Sn3PtS7Te (R3m) by rev-vdW-DF2 -> formation energy -0.41 eV/atom
BiCdRbF6 (P312) by DFT-PBEsol -> formation energy -2.40 eV/atom
OsMgO4 (P2/c) by DFT-HSE06 -> formation energy -1.41 eV/atom
HgRuSrH6 (R3m) by WC -> formation energy -0.25 eV/atom
MoCu3As2 (P-4m2) by DFT-HSE06 -> formation energy -0.03 eV/atom
HgAg2GeS3Te (Cm) by r²SCAN-L -> formation energy -0.22 eV/atom
Ga4Au2Sc (R-3m) by DFT-PBEsol -> formation energy -0.44 eV/atom
Al2MoTi2 (Amm2) by DFT-r2SCAN -> formation energy -0.28 eV/atom
Nb6VPt (Pm-3) by SG4 -> formation energy -0.21 eV/atom
PdZrHg (P4/nmm) by rMS-RPBEl (remark: doubtful: it includes the strain energy of another functional's geometry) -> formation energy -0.40 eV/atom
MoB (I41/amd) by rSCAN (remark: doubtful: it includes the strain energy of another functional's geometry) -> formation energy -0.52 eV/atom; vs lab value: formation enthalpy -104 kJ/mol, or -0.538 eV per atom (at 298 K)
LiSe3S5 (P1) by HSE06+D3(BJ) -> formation energy -0.12 eV/atom
AuNa5O2Te (P4/mmm) by DFT-PBEsol -> formation energy -1.05 eV/atom
Ga2PtV (P4/mmm) by r²SCAN-L -> formation energy -0.30 eV/atom
CuScS2 (R-3m) by r²SCAN+D3(BJ) (remark: doubtful: it includes the strain energy of another functional's geometry) -> formation energy -1.45 eV/atom
CrAsSiO (P4/nmm) by DFT-PBEsol -> formation energy -0.44 eV/atom
Al8CoFeTi2 (I4/mmm) by DFT-r2SCAN -> formation energy -0.31 eV/atom
hexagonal Ge2Bi2Te5 (P-3m1) by DFT-r2SCAN (remark: doubtful: it includes the strain energy of another functional's geometry) -> formation energy -0.14 eV/atom; vs lab value: formation enthalpy -210 kJ/mol, or -0.2418 eV/atom (powder, 298 K, EMF of concentration cells)
YNa2SbTe4 (P2/m) by r²SCAN+D3(BJ)-ATM (remark: doubtful: it includes the strain energy of another functional's geometry) -> formation energy -1.06 eV/atom
ordered Mg0.5Zn0.5Se (I-42d) by MS2 (remark: doubtful: it includes the strain energy of another functional's geometry) -> formation energy -1.00 eV/atom
Ba4PC (P2/m) by DFT-PBEsol -> formation energy -0.14 eV/atom
I-WCu2S4 by rVV10 -> formation energy -0.54 eV/atom
FeLaBaO4 (I4mm) by DFT-HSE06 -> formation energy -2.66 eV/atom
IrMn2B2 (Cmmm) by r²SCAN+rVV10 -> formation energy -0.44 eV/atom